Calculated properties

With phonons at Γ and the response to a field (r2SCAN), we obtain for BeZnGe2As4 (#82) a static dielectric constant ε_s (AMSET input) of 13.5 and an effective PO phonon energy ħω_PO of 33 meV.
Calculations on Cu8As (#139) with r2SCAN+rVV10 yield a hyperbolic bandwidth of 0.00 eV, a chroma C* of 6, a CIELAB L* of 83, a red–green coordinate a* of 5, a b* component in CIE L*a*b* color space of 3 and a minimum plasma energy over polarizations of 6.18 eV.
Calculations on thiospinel MnSc2S4 with DFT-r2SCAN yield a shear modulus of elasticity of 30 GPa and a Young's modulus of elasticity of 79 GPa.
With DFT-r2SCAN, we obtain for La3RhSe2 (Immm) a density of 6.62 g/cc, a ΔE vs. competing phases of 40 meV per atom, a cohesion energy of 5.45 eV atom⁻¹ and a DOS at E_F of 0.83 per eV per atom.
Calculations on MnRuGe (#12) with DFT-r2SCAN yield a shear modulus of elasticity of 65 GPa and a Young's modulus of elasticity of 172 GPa.
Calculations on K2HgSnSe4 (I-42m) with DFT-r2SCAN yield a formation enthalpy of -0.87 eV atom⁻¹.
With r2SCANh, we obtain for layered lithium niobite (remark: without LO-TO splitting) a maximum zone-center phonon frequency (no LO-TO splitting) of 730 cm⁻¹.
With DFT-r2SCAN, we obtain for La2Pd3Si(11-23) surface (#166) a WF of 2.95 eV.
Calculations on NdScTe3 (#62) with r2SCAN+rVV10 yield an average volume per atom of 30.3 Å3/atom.
With DFT-r2SCAN, we obtain for the (010) surface of Fe3Zn10 (Fmm2) a surface energy σ of 1.23 J/m2.
With DFT-HSE06, we obtain for stannite Cu2CdGeSe4 (I-42m) a total magnetic moment per atom of 0.00 μB/atom.
With DFT-r2SCAN, we obtain for Mn2RhSn3 (#65) a largest atomic magnetic moment of 3.66 Bohr magnetons, a μ_0M of 0.00 T, a spin polarization ratio at the Fermi energy (absolute value) of 0.00 % and a FM stabilisation energy against the most favourable competing order of -123 meV per magnetic atom.
Calculations on GeNb3S6 (#193) with DFT-r2SCAN yield an average volume per atom of 19.8 Å3/atom. As measured, GeNb3S6 (P63/mcm) has a volume of 19.47 Å³/atom (diffraction).
With Boltzmann equation in r2SCAN+rVV10, we obtain for CuCd2InS4 (I-42m) a Wigner coherence term as a fraction of the total lattice thermal conductivity at 300 K (r2SCAN, Boltzmann transport) of 1.88 %, a κ_L,max/κ_L,min (r2SCAN+vdW, 300 K) of 1.07, a κ_lat along the lowest-conductivity axis (T = 300 K, r2SCAN+rVV10) of 7.15 W/m·K, a r2SCAN+vdW average phonon linewidth-to-frequency ratio at 300 K of 1.8 % and an isotropic average of the lattice thermal conductivity tensor at 300 K (Boltzmann transport, r2SCAN meta-GGA) of 7.47 W/m·K.
With DFT-HSE06, we obtain for YBi3S6 (R-3) (carriers: electrons, level: amset-hse06, length: 25, thickness: 8, oxide: 2, gates: 2, supply: 1.5, off: -16, permittivity: 32) an electron mobility μ_e in the channel direction of 7.2 cm2/V·s and an electron–polar-phonon scattering rate in the channel of 159.9 per ps.
Calculations on SrO (Pm-3m) with PBE0 yield a formation enthalpy of -2.38 eV atom⁻¹. Experiment gives SrO (Fm-3m) a formation enthalpy of -592 kJ/mol (298 K, Kubaschewski thermochemical tables).
Calculations on Mg5Ag2 (#72) with r2SCAN, from the optical spectrum yield a conduction-electron plasma energy of 6.66 eV.
With DFT-HSE06, we obtain for Ca4Nb2O9 (#14) a formation enthalpy of -3.06 eV atom⁻¹.
With DFT-r2SCAN, we obtain for the (1-10) surface of Ni7PdSn8 (P-1) (no spin) a WF of 4.31 eV.
Calculations on Mg2InPN4 (Pmn21) with DFT-r2SCAN yield a static k value of 9.1.
With DFT-r2SCAN, we obtain for Th5Rh2(31-1) surface (#15) a surface energy σ of 1.28 J/m2.
With DFT-r2SCAN, we obtain for RbCuHfTe3 (#11) a formation enthalpy of -0.92 eV atom⁻¹.
With DFT-r2SCAN, we obtain for Mg2IrSn(0001) surface (#194) a WF of 3.08 eV.
With DFT-PBEsol, we obtain for InSn2Te3 (#164) a total magnetic moment per atom of 0.00 μB/atom.
With DFT-r2SCAN, we obtain for CuIn3P2Te2 (#115) a lattice thermal conductivity along the a axis at 300 K from the Boltzmann transport equation with r2SCAN of 12.71 W/m·K, a lattice contribution to the thermal conductivity along b at 300 K (Boltzmann transport, r2SCAN meta-GGA) of 12.71 W/m·K, a c-axis lattice thermal conductivity at 300 K from the Boltzmann transport equation with r2SCAN of 7.57 W/m·K, a phonon MFP at 50% of cumulative κ_L at 300 K from the Boltzmann transport equation with r2SCAN of 105.6 nm, a r2SCAN-BTE orientationally averaged lattice thermal conductivity at 300 K in the isotopically pure limit of 11.16 W/m·K and a r2SCAN BTE 4ph share of heat-carrying phonon scattering at T = 300 K of 20.3 %.
Calculations on BeCdGe2As4 (#121) with DFT-HSE06 yield a calculated E_g^dir of 0.36 eV.
Calculations on the (102) surface of BeSiSb2 (I-42d) with DFT-r2SCAN yield a surface energy σ of 0.85 J/m2.
Calculations on sodium hexafluorostannate(IV) (#136) with r2SCAN0 (remark: without LO-TO splitting) yield a maximum zone-center phonon frequency (no LO-TO splitting) of 624 cm⁻¹.
With DFT-r2SCAN, we obtain for Y2FeCo2 (#71) a density of 6.46 g/cc, a ΔE vs. competing phases of 56 meV per atom, a cohesion energy of 4.55 eV atom⁻¹ and a DOS at E_F of 0.65 per eV per atom.
With DFT-r2SCAN, we obtain for monoclinic hafnium dioxide (#14) a shear modulus of elasticity of 103 GPa and a Young's modulus of elasticity of 265 GPa. Experimentally, it has a shear modulus of 109.2 GPa (powder, sonic resonance at room temperature) and a Young's modulus of 240 GPa (monoclinic, 298 K).
With r2SCAN+rVV10, we obtain for Sc3Ni2 (#127) a current spin polarization (I_maj − I_min)/(I_maj + I_min) of 0.00 %, a Fermi velocity (RMS average) of 2.49 10⁵ m/s, a lowest plasma frequency ω_p along any direction of 2.22 eV, a product of bulk resistivity and electron mean free path of 19.2 10⁻¹⁶ Ω m², a ρλ figure of merit along the optimum axis of 12.8 10⁻¹⁶ Ω m² and a ρλ along the worst axis of 25.6 10⁻¹⁶ Ω m².
Calculations on Sr3TaAs3O (#62) (temperature: 300) with DFT-PBEsol yield a phonon contribution to the thermal conductivity along c at 300 K (Peierls–Boltzmann equation, GGA-PBEsol) of 1.70 W/m·K.